C4H9NO3 (P212121): theory against experiment

Formation energy
- calculated, r²SCAN+D4: -0.56 eV/atom
- calculated, r²SCAN+D3(BJ): -0.563 eV/atom
- calculated, MACE-MPA-0+D3(BJ) (machine-learned potential): -0.691 eV/atom
- calculated, rVV10: -0.566 eV/atom
- calculated, r²SCAN+rVV10: -0.544 eV/atom
- measured: -776.3 kJ/mol, or -0.4733 eV/atom (formation enthalpy)

Volume
- calculated, rVV10: 7.755 Å³/atom
- calculated, HSE06+D3: 7.721 Å³/atom
- calculated, r²SCAN+rVV10: 7.9 Å³/atom
- calculated, r²SCAN+D3(BJ): 7.618 Å³/atom
- calculated, r²SCAN+D4: 7.677 Å³/atom
- calculated, MACE-MPA-0+D3(BJ) (machine-learned potential): 8.438 Å³/atom
- measured: 8.38 Å³/atom (100 K, diffraction)
- measured: 7.80 Å³/atom (12 K, diffraction)